Computed values

r²SCAN gives MgCu4P2 (R-3m) (-2% uniaxial strain along [11-20]) a length of lattice vector c of 21.10 Å, a mass density of 5.930 g/cm³, a mean NN distance of 2.382 Å, a d_min(Mg–first shell) of 2.811 Å, a distance from magnesium to the furthest atom in its first coordination sphere of 3.046 Å and an average Poisson strain of 0.968 %.

r2SCAN+D3(BJ) predicts that trigonal HfS2O6 (P-3m1, trigonal) (remark: doubtful: two programs disagree under rev-vdW-DF2) has a length of lattice vector c of 5.341 Å.

r²SCAN gives Sc2ZrTiCo4 (P4/mmm) (+3.6% biaxial strain in the (100) plane) (remark: doubtful) a length of lattice vector c of 6.477 Å, a mass density of 6.067 g/cm³, a mean NN distance of 2.674 Å, a d_min(Ti–first shell) of 2.646 Å, a distance from titanium to the furthest atom in its first coordination sphere of 2.770 Å and an out-of-plane strain ε⊥ for the (100) orientation of -2.338 %.

HSE06+D3 predicts that hexagonal krypton (P63/mmc, hexagonal) (remark: doubtful: two programs disagree under rev-vdW-DF2) has a length of lattice vector c of 6.998 Å. In experiments on Kr (P63/mmc), c = 6.53 Å (film, 26 K).

PBEsol predicts that orthorhombic Tl2Pd3Se4 (Fmmm, orthorhombic) (remark: doubtful) has a length of lattice vector c of 11.97 Å.

r²SCAN gives Ba7FeBi2O2 (I4/mmm) (remark: doubtful: two programs disagree under PBEsol) a length of lattice vector c of 29.42 Å.

HSE06+D3 predicts that orthorhombic CH4N2Se (Pmc21, orthorhombic) (remark: doubtful: two programs disagree under rVV10) has a length of lattice vector c of 7.712 Å.

r²SCAN predicts that tetragonal TiPd2 (I4/mmm, tetragonal) (uniaxial strain ∥ [100]: -1.5%) has a length of lattice vector c of 8.661 Å, a mass density of 9.422 g/cm³, a mean NN distance of 2.677 Å, a d_min(Pd–first shell) of 2.677 Å, a distance from palladium to the furthest atom in its first coordination sphere of 3.316 Å and an average Poisson strain of 0.868 %. Measurements on unstrained TiPd2 (MoSi2 type, I4/mmm) find a = 3.24, c = 8.48 Å.

r²SCAN predicts that tetragonal Y4Ir3Au (P4/mmm, tetragonal) (uniaxial strain ∥ [100]: +2%) has a length of lattice vector c of 14.21 Å, a mass density of 11.27 g/cm³, a mean NN distance of 2.972 Å, a d_min(Y–first shell) of 2.942 Å, a distance from yttrium to the furthest atom in its first coordination sphere of 3.465 Å and an average Poisson strain of -0.828 %.

HSE06 gives tetragonal Al4SnGeTe2 (I-4, tetragonal) (uniaxial strain ∥ [110]: -2.4%) a length of lattice vector c of 12.39 Å, a mass density of 4.091 g/cm³, a mean NN distance of 2.545 Å, a d_min(Ge–first shell) of 2.454 Å, a distance from germanium to the furthest atom in its first coordination sphere of 2.467 Å and an average Poisson strain of 0.565 %.

r²SCAN predicts that TlPtBiO6 (P312) (+0.8% biaxial strain in the (10-10) plane) has a length of lattice vector c of 4.700 Å, a mass density of 9.726 g/cm³, a mean NN distance of 2.051 Å, a d_min(Bi–first shell) of 2.133 Å, a distance from bismuth to the furthest atom in its first coordination sphere of 2.141 Å and an out-of-plane strain ε⊥ for the (10-10) orientation of -0.685 %.

HSE06+D3 predicts that Zn2In2S5 (R3m) (-1.5% biaxial strain in the (11-20) plane) has a length of lattice vector c of 44.69 Å, a mass density of 4.474 g/cm³, a mean NN distance of 2.370 Å, a d_min(S–first shell) of 2.229 Å, a distance from sulfur to the furthest atom in its first coordination sphere of 2.575 Å and an out-of-plane strain ε⊥ for the (11-20) orientation of 1.361 %. Experimentally, unstrained Zn2In2S5 (hexagonal, polytype III_a, R3m) has c = 46.27 Å.

PBEsol predicts that CaAl2S4 (I422) (-0.8% uniaxial strain along [100]) has a length of lattice vector c of 5.862 Å, a mass density of 2.498 g/cm³, a mean NN distance of 2.366 Å, a d_min(Ca–first shell) of 2.994 Å, a distance from calcium to the furthest atom in its first coordination sphere of 3.029 Å and an average Poisson strain of 0.229 %.

r²SCAN gives HfZr3O8 (I-42m) (+0.75% biaxial strain in the (100) plane) a length of lattice vector c of 10.51 Å, a mass density of 7.073 g/cm³, a mean NN distance of 2.063 Å, a d_min(O–first shell) of 2.047 Å, a distance from oxygen to the furthest atom in its first coordination sphere of 2.087 Å and an out-of-plane strain ε⊥ for the (100) orientation of -0.311 %.

HSE06+D3 gives trigonal In4Ga2Se5S (P3m1, trigonal) (uniaxial strain ∥ [1-100]: -1.2%) (remark: doubtful: the cell may not be fully relaxed) a length of lattice vector c of 25.23 Å and an average Poisson strain of 0.272 %.

r²SCAN predicts that Cd8SeTe7 (Pmm2) (remark: doubtful: two programs disagree under PBEsol) has a length of lattice vector c of 12.98 Å.

r²SCAN gives rhombohedral Al3B4N7 (R3m, rhombohedral) (uniaxial strain ∥ [11-20]: +0.5%) a length of lattice vector c of 48.23 Å, a mass density of 3.347 g/cm³, a mean NN distance of 1.617 Å, a d_min(B–first shell) of 1.519 Å, a distance from boron to the furthest atom in its first coordination sphere of 1.716 Å and an average Poisson strain of -0.112 %.

HSE06 gives chalcopyrite silver aluminum sulfide ((100) in-plane biaxial strain of -1%) a length of lattice vector c of 10.28 Å, a mass density of 3.898 g/cm³, a mean NN distance of 2.333 Å, a d_min(S–first shell) of 2.253 Å, a distance from sulfur to the furthest atom in its first coordination sphere of 2.573 Å and an out-of-plane strain ε⊥ for the (100) orientation of 1.253 %. Experiment gives unstrained AgAlS2 (I-42d) a = 5.69, c = 10.24 Å (experiment). Experiment gives unstrained AgAlS2 (chalcopyrite, I-42d) a density of 3.94 g/cm³.

r2SCAN+D3(BJ) gives 4Hb-tantalum diselenide (uniaxial strain ∥ [11-20]: -2.4%) a length of lattice vector c of 25.33 Å, a mass density of 8.686 g/cm³, a mean NN distance of 2.580 Å, a d_min(Se–first shell) of 2.579 Å, a distance from selenium to the furthest atom in its first coordination sphere of 2.602 Å and an average Poisson strain of 0.504 %. In the lab, unstrained TaSe2 (4Hb, P63/mmc) shows a = 3.46, c = 25.188 Å. In the lab, unstrained TaSe2 (α) shows a density of 8.6 g/cm³.

HSE06 gives rhombohedral magnesium germanium nitride (R-3m, rhombohedral) (uniaxial strain ∥ [1-100]: -0.5%) a length of lattice vector c of 14.86 Å, a mass density of 5.578 g/cm³, a mean NN distance of 2.058 Å, a d_min(Ge–first shell) of 2.016 Å, a distance from germanium to the furthest atom in its first coordination sphere of 2.028 Å and an average Poisson strain of 0.095 %. Measurements on unstrained MgGeN2 (Pna21) find a density of 4.41 g/cm³ (X-ray density, X-ray powder diffraction).

r²SCAN gives Al3NbMo4 (P4/mmm) (-0.5% biaxial strain in the (100) plane) a length of lattice vector c of 5.727 Å, a mass density of 7.409 g/cm³, a mean NN distance of 2.627 Å, a d_min(Al–first shell) of 2.646 Å, a distance from aluminum to the furthest atom in its first coordination sphere of 2.863 Å and an out-of-plane strain ε⊥ for the (100) orientation of 0.249 %.

HSE06 predicts that tetragonal silver indium selenide (P42/m, tetragonal) (uniaxial strain ∥ [100]: -1%) has a length of lattice vector c of 6.890 Å, a mass density of 4.163 g/cm³, a mean NN distance of 2.523 Å, a d_min(Ag–first shell) of 2.489 Å, a distance from silver to the furthest atom in its first coordination sphere of 2.492 Å and an average Poisson strain of -0.048 %. Measurements on unstrained AgInSe2 (chalcopyrite, I-42d) find a density of 5.81 g/cm³ (X-ray).

HSE06 predicts that rhombohedral La2CdPtO6 (R-3, rhombohedral) (uniaxial strain ∥ [1-100]: +1.2%) has a length of lattice vector c of 13.58 Å, a mass density of 8.212 g/cm³, a mean NN distance of 2.107 Å, a d_min(La–first shell) of 2.356 Å, a distance from lanthanum to the furthest atom in its first coordination sphere of 2.665 Å and an average Poisson strain of -0.458 %.

PBEsol predicts that tetragonal LuMn2Sn2 (I4/mmm, tetragonal) ((100) in-plane biaxial strain of -3%) (remark: not the ground state) has a length of lattice vector c of 11.30 Å, a mass density of 8.765 g/cm³, a mean NN distance of 2.699 Å, a d_min(Sn–first shell) of 2.559 Å, a distance from tin to the furthest atom in its first coordination sphere of 2.702 Å and an out-of-plane strain ε⊥ for the (100) orientation of 4.255 %.